Simulation summary

## Ag6ZnGa in P4/mmm
HSE06 results
remark: without LO-TO splitting
highest-frequency Γ mode without LO–TO splitting: 159 cm⁻¹

## 3R-MoS₂, +6.75% shear strain between [11-20] and [0001]
r2SCAN+rVV10 results
computed Eg: 1.00 eV

## tetragonal FeGeAl in I4mm
MGGAC results
N(E) within ~0.2 eV of EF: 0.182 states/eV per atom
average vF: 5.583 10⁵ m/s
spin polarisation near the Fermi level: 100 %
maximum site-projected spin moment: 1.337 μ_B

## Zr2N2O in I4/mmm, +3% biaxial strain in the (100) plane, other dimensions held
PBEsol results
remark: doubtful
conduction-band effective mass: 0.35 m_0

## Cu6CoNi in P-6m2
r²SCAN results
a-axis length: 2.500 Å
cell parameter along the c axis: 16.66 Å
ρ: 9.187 g cm⁻³
mean nearest-neighbour distance: 2.500 Å

## rhombohedral Y₄Al₃N₇ in R3m
HSE06 results
ΔHf: -1.36 eV/atom

## LiLuNiSi in F-43m
MACE-MPA-0 (machine-learned potential) results
min. optical phonon freq. at Γ (imag. as negative): 170.2 cm⁻¹

## monoclinic HfZr₂S₂Te₄ in Cm, -2.4% biaxial strain in the (001) plane
r2SCAN+D3(BJ) results
a-axis length: 19.62 Å
b lattice parameter: 3.785 Å
cell parameter along the c axis: 6.674 Å
ρ: 6.271 g cm⁻³
mean nearest-neighbour distance: 2.677 Å
minimum distance from Zr to its nearest neighbors: 2.528 Å

## monoclinic PtTaNbTe₆ in Cm
mBEEF results
N(E) within ~0.2 eV of EF: 0.233 states/eV per atom

## hexagonal PdSe in P6₃/mmc
r2SCAN+rVV10 results
remark: doubtful
average vF: 4.624 10⁵ m/s

## tetragonal USn in P4/mmm
PBEsol+SOC results
net magnetization: 0.90 μB per atom

## monoclinic Ba₃CaLa₂N₄ in Pm, at 6 GPa
PET-OMAD-S (machine-learned potential) results
V/N: 21.8 Å^3/atom

## W2Ir3Co3 in Pm
PBEsol results
ΔHf: -0.24 eV/atom

## trigonal InAlPAs in P3m1
SevenNet-l3i5 (machine-learned potential) results
B0: 62 GPa

## Sr3Bi2O4Te2 in R-3m
SevenNet-l3i5+D3(BJ) (machine-learned potential) results
ΔHf: -1.72 eV/atom

## rhombohedral Ge₄SSeTe₂ in R3m, R3m order with 40% unlike pairs
PET-MAD-S 1.6 (machine-learned potential) results
relative energy vs. the R3m ordering with 20% heteroatomic pairs: 0.215 meV per atom

## tetragonal AgCu₂F₄ in P-42m, at 1 GPa
PBEsol results
net magnetization: 0.14 μB per atom

## TiMo2Co in Imm2, spins parallel
OFR2 results
net magnetization: 0.34 μB per atom

## monoclinic BiSeI in P2₁/m
rev-vdW-DF2 results
remark: without LO-TO splitting
highest-frequency Γ mode without LO–TO splitting: 170 cm⁻¹
experiment: BiSeI (Pnma): highest zone-centre phonon = 181 cm⁻¹ (film, Raman)

## trigonal Ga₄Al₄TeSe₇ in P3m1, -1.5% biaxial strain in the (0001) plane
HSE06+D3(BJ) results
computed Eg: 1.12 eV

## cubic Cs₂PbF₆ in Fm-3m, on the lattice of Cs2SnF6
LDA results
conduction-band effective mass: 1.00 m_0

## tetragonal Y₂CoPt in P4/mmm, on the lattice of Y2CoNi
PBEsol results
net magnetization: 0.09 μB per atom

## tetragonal Cs₂GeCl₅Br in I4mm, +3% uniaxial strain along [001]
r²SCAN results
computed Eg^dir: 2.263 eV

## tetragonal ZnGa₂GeO₆ in P4/mmm
MACE-MPA-0 (machine-learned potential) results
min. optical phonon freq. at Γ (imag. as negative): -244.3 cm⁻¹